{"compound": "Hf2CuNi", "space_group": "Amm2", "method": "SevenNet-0 (machine-learned potential)", "wavenumber of the lowest-lying optical phonon at the Brillouin zone centre (negative if imaginary) [1/cm]": 61.14}
{"compound": "Sc₃Bi₂AgSe₈", "space_group": "R3m", "method": "PBEsol", "wavenumber of the lowest-lying optical phonon at the Brillouin zone centre (negative if imaginary) [1/cm]": 43.08}
{"compound": "Sr2ZnO3", "space_group": "Immm", "method": "HSE06", "computed Eg^dir [eV]": 2.506}
{"compound": "HgF", "space_group": "I4/mmm", "system": "P = 8 GPa", "method": "PET-OMat-S+D3(BJ) (machine-learned potential)", "V/N [Å³/atom]": 16.3, "experimental value": "HgF (I4/mmm) at ambient pressure: volume 18.25 Å³/atom (diffraction)"}
{"compound": "TiPTe", "space_group": "Immm", "method": "PBEsol", "Debye temperature from elastic wave velocities [K]": 465.9}
{"compound": "MgCuGa", "space_group": "I4mm", "method": "MACE-MPA-0 (machine-learned potential)", "remark": "doubtful: it relaxed to a cell whose proportions differ from the given one's by over 8%; without LO-TO splitting", "ω_max(Γ) [1/cm]": 201}
{"compound": "Ta₂TiNi", "space_group": "P4mm", "method": "MACE-MPA-0 (machine-learned potential)", "wavenumber of the lowest-lying optical phonon at the Brillouin zone centre (negative if imaginary) [1/cm]": 58.34}
{"compound": "CsRbK2Au2Sb2", "space_group": "Pm", "system": "-1.5% biaxial strain in the (001) plane, other dimensions held", "method": "PBEsol", "remark": "doubtful", "ε(0)": 13.1}
{"compound": "La₃ScO₆", "space_group": "R-3", "method": "HSE06", "maximum phonon frequency at Γ (simulation cell) [1/cm]": 572.0}
{"compound": "Cu2CdSnS2Te2", "space_group": "Fmm2", "method": "v2-sregTM", "computed electronic band gap [eV]": 0.00}
{"compound": "CaCu2", "space_group": "Imma", "method": "PBEsol", "V/N [Å³/atom]": 17.7}
{"compound": "Ta₃Pd₂", "space_group": "I4/mmm", "method": "PET-MAD-S 1.6 (machine-learned potential)", "V/N [Å³/atom]": 16.7}